* Sc5CO5 (C2/m): r2SCAN 400–700 nm absorption cross section per volume of a sphere in water in the small-particle limit 6.9 μm²/μm³, 700–1350 nm absorption cross section per volume of a sphere in water in the small-particle limit 23 μm²/μm³
* Cd5ZnBr12 (C2/m, #12): r2SCAN + SOC bandgap (r2SCAN, SOC included) 3.38 eV
* ThAl2 (Fd-3m, #227): r2SCAN ΔH_f -0.4 eV/atom; vs expt.: ThAl2 (P6/mmm): formation enthalpy -140 kJ/mol (298 K, direct synthesis calorimetry)
* Rb2Pb3Cl8 (C2/m, #12): r2SCAN+rVV10 average Bader charge of Rb 0.88 e, average Bader charge of Pb 1.33 e, average Bader charge of Cl -0.72 e
* La4AgSe2S (P2/m, #10): r2SCAN+rVV10 (remark: metallic, and in good metals electrons carry most of the heat) B/G 2.46, longitudinal sound velocity 4.13 km/s, shear sound velocity 2.12 km/s, mean sound speed 2.38 km/s, Θ_D 233 K, theoretical minimum κ_L 0.51 W/mK
* Fr2KPbF6 (Fm-3m): r2SCAN electron effective mass 5.80 m₀
* RbIn2NpI6 (R3): r2SCAN+rVV10 saturation magnetic polarisation J_s 0.099 T
* Ni3Rh3S8 (R-3m, #166): r2SCAN average Bader volume of Ni 11.7 Å3, average Bader volume of Rh 13.5 Å3, average Bader volume of S 18.5 Å3
* Tl3AgMn2Se6 (C2/m, #12): r2SCAN Mn spin moment magnitude (with SOC) 3.81 Bohr magnetons, Se spin moment magnitude (with SOC) 0.17 Bohr magnetons, total spin moment (SOC included) 6.59 μB per formula unit
* Ca5PdZn4 (P4/mmm, #123): r2SCAN electronic DOS at the Fermi energy 0.50 per eV per atom
* Ti2PdGe2 (C2/m, #12): r2SCAN second-order elastic constant C44 65.5 GPa, second-order elastic constant C55 71.8 GPa, second-order elastic constant C66 61.7 GPa, second-order elastic constant C15 11.2 GPa, second-order elastic constant C25 11.9 GPa, second-order elastic constant C35 3.3 GPa
* Ca3In2N4 (C2/c, #15): r2SCAN shifted to the HSE06 gap calculated absorption edge offset above E_g 0.08 eV, threshold energy for direct absorption of 10 per micrometer 3.06 eV, linear absorption coefficient (direct transitions, 589 nm) 1.7 per μm, photovoltaic efficiency limit of a 0.5 μm film from direct optical transitions 22.2 %